| formula | symmetry | case | method | remark | net spin moment [μB per atom] | measured |
|---|---|---|---|---|---|---|
| cubic Mn2CoGa | F-43m | (111)-plane biaxial strain: +2.4%, cell clamped out of plane | GGA-PBEsol | doubtful | 0.50 | unstrained Mn2CoGa (F-43m): saturation moment per atom = 0.505 μB (polycrystal, SQUID magnetometry at 5 K in 5 T) |
| trigonal Mn9CoPt2 | P-3m1 | - | TM | not the ground state | 0.40 | - |
| tetragonal PbNi2Sn2O7 | I4/mmm | constrained to the BaNi2Sn2O7 lattice | HSE | - | 0.33 | - |
| hexagonal WV3S8 | P-6m2 | - | r²SCAN+D3(BJ) | - | 0.24 | - |
| rhombohedral RbErTe2 | R-3m | - | r²SCAN | - | 0.72 | - |
| orthorhombic Rb2CuBr3Cl | Amm2 | - | r²SCAN | not the ground state | 0.14 | - |
| tetragonal Mn2CoZn | P4mm | - | HSE | - | 2.67 | - |
| MnSiO3 | R-3 | +0.8% biaxial strain in the (0001) plane | r²SCAN+rVV10 | - | 0.00 | - |
| hexagonal VNiC | P-62m | constrained to the TiNiC lattice | HSE | - | 0.34 | - |
| Mn2GeSe4 | Cmmm | - | r²SCAN+rVV10 | not the ground state | 0.00 | - |
| B35 FeGe | - | - | HISS | - | 1.35 | FeGe (cubic B20, P213): saturation moment per atom = 0.5 μB |
| orthorhombic Mn4Zn3GaGe4 | Amm2 | - | HSE | - | 1.29 | - |